Simulation summary

1. Mg2SiGeO6 (P1), neutral Mg vacancy (4-fold site), periodic cell with 30 atoms: HSE06@PBE theoretical widest band gap in the vicinity of the Fermi level 2.423 eV, theoretical energy of the lowest unoccupied state relative to the highest occupied state 2.423 eV
2. Hf2PtSe4Te2, Sb at the Te position (next to 2 Hf and 1 Pt) in a sheet, 1/10 substitution: HSE06 theoretical widest band gap in the vicinity of the Fermi level 0.545 eV, theoretical energy of the lowest unoccupied state relative to the highest occupied state 0.000 eV
3. CdZn3Se2Te2 (P3m1): HISS theoretical widest band gap in the vicinity of the Fermi level 1.250 eV, theoretical energy of the lowest unoccupied state relative to the highest occupied state 1.250 eV
4. Cs2V5O13 (I4mm), neutral Cs vacancy, periodic cell with 40 atoms: HSE12s theoretical widest band gap in the vicinity of the Fermi level 1.290 eV, theoretical energy of the lowest unoccupied state relative to the highest occupied state 0.438 eV, net magnetic moment of the simulation cell (spin only) 1 μB, largest atomic spin magnetic moment 0.729 μB
5. Mg3In2SnO8 (Cm): PBE0 theoretical widest band gap in the vicinity of the Fermi level 3.802 eV, theoretical energy of the lowest unoccupied state relative to the highest occupied state 3.802 eV
6. Ga2Te5 (I4/m), Ta at the Ga position, 1/8 substitution: GW (G₀W₀@r²SCAN) theoretical widest band gap in the vicinity of the Fermi level 0.901 eV, theoretical energy of the lowest unoccupied state relative to the highest occupied state 0.312 eV [measured: Ga2Te5 (I4/m): smallest direct gap = 1.36 eV (film, optical absorption corrected for scattering)]
7. Ga2AlN3 (P3m1), C substituting for N (site 2 of 6), 16.7% C: HSEsol (remark: doubtful) theoretical widest band gap in the vicinity of the Fermi level 1.156 eV, net magnetic moment of the simulation cell (spin only) 0.120 μB, largest atomic spin magnetic moment 0.062 μB [measured: Ga2AlN3 (alloy, P63mc): band gap = 4.09 eV (film, photoluminescence peak)]
8. weissbergite (TlSbS2), As at the S position (site 4 of 4), 1/16 substitution: HSE06 theoretical widest band gap in the vicinity of the Fermi level 0.583 eV, theoretical energy of the lowest unoccupied state relative to the highest occupied state 0.269 eV, net magnetic moment of the simulation cell (spin only) 1 μB, largest atomic spin magnetic moment 0.304 μB [measured: undoped TlSbS2 (P-1): band gap = 1.56 eV (300 K, indirect, reflectivity)]